The neutral point defect In_P in ordered Al₀.₇₅In₀.₂₅P (P4̄3m, #215) (32-atom cell, from the pure elements) was studied in PBE+D3 (remark: doubtful: it includes the strain energy of another functional's geometry), where its ΔEf equals 4.1 eV. Within SevenNet-0 (machine-learned potential), NbPSe (Immm, #71) is found to have a volume per atom of 18 Å³/atom. Experimentally, it has a volume of 17.15 Å³/atom (diffraction). Within r2SCAN+D3(BJ), the (0001) face of CuMgO₃ (R3̄, #148) (4.6 Å film) is found to have a largest single-site spin moment (m_max) of 0.533 μB. Within rev-vdW-DF2, the neutral point defect V_N in epsilon-tantalum nitride (P6̄2m, #189) (36-atom cell) is found to have a near-Fermi-level density of states (DOS, window half-width ≈ 0.4 eV) of 0.186 states/eV per atom.